Computed values

PBEsol+D3(BJ) run on LiCa2AgCl6 (R3) finished: hole effective mass m_h* harmonically averaged over directions = 3.106 m_e
r2SCAN run on Ga2SrO4 (C2), on the lattice of SrAl2O4 finished: average nearest-neighbor distance = 1.913 Å, mean distance between the gallium site and the 4 closest atoms = 1.829 Å
PBEsol run on ZnInHf (P4/nmm) finished: calculated E_g = 0.0 eV
GW (G0W0@r²SCAN) run on TaTiLaO6 (P-31c) finished: calculated E_g = 5.6 eV
vdW-DF3-opt1 run on MgSrSe2 (R-3m) finished: cell volume per atom = 25 A^3/atom
GFN1-xTB (tight binding) run on Si2CGe (I-42d), -0.75% biaxial strain in the (001) plane finished: elastic strain energy = 1.013 meV per atom, average of the two in-plane principal stresses (tension taken as positive) = -1.366 GPa
r2SCAN run on Sc3Te2S2 (C2/m) finished: cell volume per atom = 24 A^3/atom
r2SCAN run on Sc6SiGeC2 (Fm-3m), +0.8% biaxial strain in the (001) plane (remark: without LO-TO splitting) finished: ω_max(Γ) = 594 1/cm
MACE-MPA-0 (machine-learned potential) run on RuMn4Ta (F-43m), -1% biaxial strain in the (111) plane finished: cell volume per atom = 12 A^3/atom
HSE06 run on tetragonal NbLaO4, +0.8% biaxial strain in the (001) plane finished: calculated E_g = 5.9 eV; vs experiment: NbLaO4 (C2/c): optical gap 4.35 eV (from a fit that allows for excitons, at an unstated temperature, by diffuse reflectance, on a powder)
PET-OMat-S (machine-learned potential) run on MoW2C3 (Cm) (remark: without LO-TO splitting) finished: ω_max(Γ) = 675 1/cm
SevenNet-0 (machine-learned potential) run on Al3InN3P (Pm) (remark: without LO-TO splitting) finished: ω_max(Γ) = 626 1/cm
PBEsol run on Ir10CrTa (C2/m) finished: bulk modulus B = 359 GPa
B3PW91 run on BiNb2Li3O9 (P-3m1) finished: calculated direct band gap = 3.869 eV
r2SCAN run on RhNaRb2I4Br2 (C2/m) (remark: without LO-TO splitting) finished: ω_max(Γ) = 234 1/cm
r2SCAN run on YGaSi2 (P4/mmm) (remark: doubtful) finished: mean Fermi velocity ⟨v_F⟩ = 7.948 10⁵ m/s
r2SCAN run on inverse spinel Fe3O4, at 10 GPa finished: lowest zone-centre optic mode frequency (negative when imaginary) = 132.9 1/cm
HSE06 run on Cr3W5 (Im-3m) (remark: without LO-TO splitting) finished: ω_max(Γ) = 319 1/cm
HSE06 run on AuRb4Cl3 (Cmmm) finished: calculated E_g = 4.0 eV
TM run on FeSi-type RuGe finished: cell volume per atom = 14 A^3/atom
PET-OMat-S (machine-learned potential) run on InAl2Se2S2 (Cm) finished: bulk modulus B = 46 GPa
r2SCAN run on Mg2GeO4 (Imma) finished: ε_s = 8
PBEsol run on Cs4Na2PAs (P-6m2) finished: cell volume per atom = 38 A^3/atom
PBEsol run on InV2 (I4/mmm) finished: bulk modulus B = 147 GPa